L12 PdCu3 (Pm-3m, No. 221) (+2% strain along [001], no Poisson relaxation) was studied in PET-OMAD-S (machine-learned potential), where its elastic strain energy equals 3.110 meV atom⁻¹ and its uniaxial stress (tension positive) equals 4.030 GPa.
Ir5CoNi2 (I4/mmm, No. 139) was studied in PBEsol (remark: doubtful), where its magnetization M equals 0.39 μB/atom.
C4SeS5 (Pc, No. 7) (at 2 GPa) was studied in HSE06+D3, where its calculated minimum direct band gap equals 1.575 eV.
SrPdBr6 (R-3, No. 148) was studied in LDA, where its V/N equals 27.6 A^3/atom.
FePd (iron palladium) (Pm-3m, No. 221) was studied in vdW-DF-cx (remark: not the ground state), where its V/N equals 13.6 A^3/atom.
Within r2SCAN, Mg3Hg5S8 (R3m, No. 160) is found to have a formation enthalpy of -0.73 eV per atom.
cubic Mn3Ga (Fm-3m, No. 225) was studied in r2SCAN (remark: doubtful), where its V/N equals 14.6 A^3/atom.
NaPtTl2F6 (I4/mmm, No. 139) was studied in SOGGA, where its mean density of states in a window of roughly ±0.2 eV centred on EF equals 0.491 states/eV per atom.
In the lab, Al2S3 (P61) shows a band gap of 4.1 eV. Within DD-r2SCANH, Al2S3 (I41md) is found to have a calculated minimum direct band gap of 5.129 eV.
Within r2SCAN, Nb2AlSn3 (Fdd2, No. 43) is found to have a mean density of states in a window of roughly ±0.4 eV centred on EF of 0.465 states/eV per atom.
When C2H10N2O5 (P21212) is measured, the volume is 8.27 Å³/atom (diffraction). Within SevenNet-0+D3(BJ) (machine-learned potential), oxammite (C2H10N2O5) is found to have a V/N of 8.1 A^3/atom.
Within PBEsol, In2AlPAs2 (Imm2, No. 44) is found to have a formation enthalpy of -0.28 eV per atom.
Cu2HgGeTe4 (C2, No. 5) was studied in r2SCAN, where its calculated bandgap energy equals 0.00 eV.
Within r2SCAN, Sr2SnO4 (strontium orthostannate) (P21/c, No. 14) is found to have an electron band mass of 0.41 m0.
Al4Co5 (I4/mmm, No. 139) was studied in HSE06, where its V/N equals 12.5 A^3/atom.
Within LDA, normal spinel Mg2SnO4 (Fd-3m) is found to have a V/N of 10.9 A^3/atom.